DFT results

As measured, unstrained SnAu (P63/mmc) has a volume of 22.35 Å³/atom (diffraction). We ran HSE06 on yuanjiangite (SnAu) (biaxial ε∥ = -2%, (0001) plane) and found that its average volume per atom is 22.4 Å3/atom.

When K3BP2 in C2/c is calculated with HSE06, the calculated bandgap is 2.35 eV.

We ran QSGW on ZrPbIn2O6 in R3 (in the Sc2PbZrO6 lattice) and found that its calculated minimum direct band gap is 5.099 eV and its median photon energy hν for optical transitions is 9.449 eV.

When CuIn2Bi in R3m (+1.2% biaxial strain in the (0001) plane) is calculated with r2SCAN-L, the electronic density of states near the Fermi level (within about 0.2 eV) is 0.431 states/eV per atom and the average electron speed at the Fermi level is 8.962 10⁵ m/s.

We ran PBEsol on Sc3Ag3VS8 in R-3m (on the lattice of Sc3Ag3VSe8) and found that its avg. NN distance rNN is 2.580 Å and its average distance from the S site to its first coordination shell is 2.703 Å.

When C6H2F4O2 in P21/c (at 1 GPa) is calculated with r2SCAN+D3(BJ), the average electron effective mass is 0.60 m₀.

When AuSbO2 in R-3m is calculated with PBEsol, the electronic density of states near the Fermi level (within about 0.2 eV) is 0.838 states/eV per atom and the average electron speed at the Fermi level is 3.576 10⁵ m/s.

In experiments on PbSe (Fm-3m), the shear modulus is 25.3 GPa (300 K, ultrasonic pulse-echo), the Young's modulus is 64.3 GPa (polycrystal, resonant ultrasound spectroscopy) and the Poisson's ratio is 0.291 (isotropic average of measured elastic constants). When lead selenide (PbSe) in I4/mmm is calculated with LDA, the G_Hill is 34.51 GPa, the Hill Young's modulus EH is 86.66 GPa and the νH is 0.255.

We ran HSE06 on Al2Ni5Co in I4/mmm (remark: doubtful) and found that its average volume per atom is 11.4 Å3/atom.

When OsBa2P2 in I4/mmm (P = 1 GPa) is calculated with PBEsol, the calculated bandgap is 0.00 eV.

We ran r2SCAN on ZnIn8 in I4/mmm (at 2 GPa) and found that its cell parameter a is 9.870 Å, its unit-cell parameter c is 4.438 Å, its ρ_calc is 7.558 g/cm³, its avg. NN distance rNN is 3.169 Å and its mean distance d_avg of the 12 nearest atoms from the Zn site is 3.182 Å.

When C6H6N2O2Te in P-1 (at 1.5 GPa) is calculated with rVV10, the average volume per atom is 10.5 Å3/atom.

We ran PBEsol on In2AgAu2Pd in R3m and found that its formation energy per atom is -0.10 eV per atom.

We ran r2SCAN on Ru2SrBaO6 in P6_3/mmc and found that its electronic density of states near the Fermi level (within about 0.4 eV) is 0.580 states/eV per atom.

When BiSc3SeO5 in P2_1/m is calculated with MACE-MPA-0 (machine-learned potential), the lowest optical phonon frequency at Γ (imaginary shown as negative) is 51.97 1/cm.

We ran OFR2 on Ti5Co4Nb in P4/mmm and found that its electronic density of states near the Fermi level (within about 0.2 eV) is 0.759 states/eV per atom, its spin polarization near the Fermi level is 36.18 % and its highest spin magnetic moment among all atomic sites is 1.112 μB.

We ran PBEsol on CaGe4O9 in C2 (biaxial ε∥ = -0.5%, (010) plane) and found that its average volume per atom is 12.0 Å3/atom.

We ran r2SCAN on GaNi4Zr2Sb in P-3m1 (uniaxially strained by +1% along [1-100]) and found that its average volume per atom is 15.2 Å3/atom.

When YRh2GaGe in P4/nmm is calculated with r2SCAN, the lowest optical phonon frequency at Γ (imaginary shown as negative) is 58.25 1/cm.

When CuCo3CaB in P6/mmm (biaxial ε∥ = +0.75%, (0001) plane) is calculated with PBEsol+DMFT, the maximum long-time d-shell magnetic moment in the paramagnetic phase is 0.526 μB, the max. d-shell μ_inst is 1.461 μB and the effective mass enhancement is 1.977.

When In5P2N2Sb in C2 is calculated with r2SCAN, the average volume per atom is 22.5 Å3/atom.

When Ti3Co5Al2 in P4/mmm (+1.2% biaxial strain in the (001) plane) is calculated with PBEsol, the average volume per atom is 12.3 Å3/atom.

When unstrained GeO2 (rutile, P42/mnm) is measured, the band gap is 4.68 eV. When GeO2 in C2/m (+1% uniaxial strain along [001]) is calculated with HSE06, the calculated bandgap is 5.57 eV.

When VPd2Ge in I4/mmm is calculated with PBEsol (remark: not the ground state), the formation energy per atom is -0.31 eV per atom.

We ran PBEsol on Zn3STe2 in P3m1 and found that its bulk elastic modulus is 56 GPa.

When SnAuSb in P3m1 is calculated with MS0 (remark: doubtful), the energy per atom referenced to the P-43m structure is -50.12 meV/atom.

When Cs2MoI3Br3 in P-3m1 (+2% biaxial strain in the (0001) plane) is calculated with r2SCAN, the electronic density of states near the Fermi level (within about 0.4 eV) is 0.489 states/eV per atom, the spin polarization near the Fermi level is 76.48 %, the highest spin magnetic moment among all atomic sites is 1.907 μB, the strain energy Es is 2.581 meV/atom and the average in-plane stress (tensile positive) is 0.562 GPa.

We ran PBEsol on Ni6FeMn in P4/mmm and found that its average volume per atom is 10.7 Å3/atom.

When KO3Br in P2_1/m is calculated with PBEsol, the mean distance d_avg of the 3 nearest atoms from the Br site is 1.676 Å.

When GaTlSSe in P6_3mc (uniaxially strained by +1.2% along [11-20]) is calculated with PET-OMat-S+D3(BJ) (machine-learned potential), the strain energy Es is 0.602 meV/atom and the stress along the uniaxial loading direction (positive for tension) is 0.648 GPa.

We ran SevenNet-0 (machine-learned potential) on V3W4 in R-3m and found that its formation energy per atom is -0.19 eV per atom.

When HfCdSi2O7 in C2 is calculated with r2SCAN, the onset energy of strong light absorption (abs. coeff. 10/μm) is 5.720 eV, the R at 589 nm is 8.354 %, the optical constant n at 589 nm is 1.813, the k at 589 nm is 0.000 and the k at 193 nm is 0.406.